First-principles data

r2SCAN gives MoSb2 (molybdenum antimonide) (No. 12) a volume of 21 Å³/atom.

r2SCAN predicts that K3TiS3 (potassium titanium sulfide) (No. 12) has a volume of 29 Å³/atom.

r2SCAN gives trivanadium heptaoxide (No. 139) a volume of 12 Å³/atom.

r2SCAN+rVV10 gives Cu2Al2Te3S (No. 5) a volume of 25 Å³/atom.

r2SCAN+rVV10 predicts that intermetallic ScSn3 (No. 221) (treated as non-magnetic) has a volume of 24 Å³/atom.

r2SCAN+U gives Sr12Co5SnSi12O42 (P1) a volume of 14 Å³/atom.

r2SCANh gives Ag8Cd3Zn12Ga8SnS32 (No. 1) a volume of 21 Å³/atom.

r2SCAN gives intermetallic Lu3Cu3Ga8 (No. 71) a volume of 17 Å³/atom.

HSE06 gives CaBiTaO5 (calcium bismuth tantalum oxide) (No. 61) a volume of 14 Å³/atom.

r2SCAN+rVV10 predicts that V2Mo2O11 (vanadium molybdenum oxide) (No. 166) has a volume of 14 Å³/atom.

HSE06 predicts that AgMgInSe3 (silver magnesium indium selenide) (No. 20) has a volume of 28 Å³/atom.

In experiments on ScAlO3 (Pnma), the volume is 9.30 Å³/atom (293 K, diffraction). r2SCAN+rVV10 gives scandium orthoaluminate perovskite a volume of 9 Å³/atom.

Experiment gives TbCuSb2 (P4/nmm) a volume of 22.33 Å³/atom (diffraction). r2SCAN gives TbCuSb2 (P4/nmm) a volume of 23 Å³/atom.

r2SCAN+rVV10 gives Gd(SH)S (P21/m) a volume of 19 Å³/atom.

r2SCAN predicts that hexagonal HoPdAl has a volume of 19 Å³/atom.

r2SCAN gives SrCaAg2 (Pmma) a volume of 29 Å³/atom.

r2SCAN+rVV10 predicts that Nb2NiSe4 (P-3m1) has a volume of 19 Å³/atom.

r2SCAN+rVV10 predicts that P4Te3Se3 (No. 8) has a volume of 25 Å³/atom.

r2SCAN+U gives Li2V2Si2O9 (No. 60) a volume of 10 Å³/atom.

r2SCAN gives Ag2SiP2 (No. 122) a volume of 18 Å³/atom.

r2SCAN+D4 predicts that Tb3NS3 (No. 62) has a volume of 21 Å³/atom.

HSE06 predicts that SrZrTeO6 (No. 149) has a volume of 15 Å³/atom.

r2SCAN predicts that PdCdSb (F-43m) has a volume of 22 Å³/atom.

r2SCAN0 gives BaSr(O2)2 (No. 1) (treated as non-magnetic) a volume of 16 Å³/atom.